With PBE0, we obtain for MgGeN₂ (P3m1, trigonal) (uniaxial strain ∥ [0001]: -3%, transverse dimensions constant) a calculated min. direct gap of 2.275 eV. Experimentally, MgGeN2 (Pna21) has a band gap of 4.28 eV (film, optical transmittance).
With r²SCAN+D3(BJ), we obtain for ordered Ga₀.₆Al₀.₄P₀.₄Sb₀.₆ (R3m, rhombohedral) a calculated energy band gap of 0.50 eV.